{"formula": "orthorhombic tridymite (SiO2)", "sg": "No. 20", "case": "uniaxial strain ∥ [010]: +4.5%", "xc": "r2SCAN+D3(BJ)", "computed minimum direct band gap [eV]": 6.274, "lab value": "unstrained SiO2 (P42/mnm): optical gap 8.75 eV (single crystal, 290 K, optical absorption threshold)"}
{"formula": "AlB3N4", "sg": "No. 44", "case": "pressure: 1 GPa", "xc": "r2SCAN+D3(BJ)", "computed minimum direct band gap [eV]": 3.321}
{"formula": "CdSnGe2O7", "sg": "No. 5", "xc": "r2SCAN+rVV10", "computed minimum direct band gap [eV]": 2.764}
{"formula": "Mg2ZrTiS6", "sg": "R3", "case": "-1% uniaxial strain along [11-20]", "xc": "PBE", "computed minimum direct band gap [eV]": 1.358}
{"formula": "2H-WSe2", "xc": "LDA", "computed minimum direct band gap [eV]": 1.611, "lab value": "smallest direct gap 1.78 eV (2H, single crystal, 117 K, A exciton series limit, n = 2 to 5, thickness above 200 nm, exciton absorption series)"}
{"formula": "Ca3SiSe", "sg": "No. 74", "case": "-3% (001) biaxial strain, out-of-plane dimension fixed", "xc": "PBEsol", "computed minimum direct band gap [eV]": 0.332}
{"formula": "Ca2TiSnO6", "sg": "P4mm", "xc": "WC", "computed minimum direct band gap [eV]": 2.584}
{"formula": "K2TaNbO6", "sg": "R3m", "xc": "HSE06", "computed minimum direct band gap [eV]": 3.591}
{"formula": "SnZrO3", "sg": "No. 221", "xc": "PBE", "computed minimum direct band gap [eV]": 1.775}
{"formula": "ZnGa6SiN8", "sg": "No. 111", "xc": "PBEsol", "computed minimum direct band gap [eV]": 1.688}
{"formula": "YScIn2N4", "sg": "No. 25", "xc": "mBJ", "computed minimum direct band gap [eV]": 2.377}
{"formula": "GeSiCS", "case": "freestanding sheet", "xc": "HSE06", "computed minimum direct band gap [eV]": 1.714}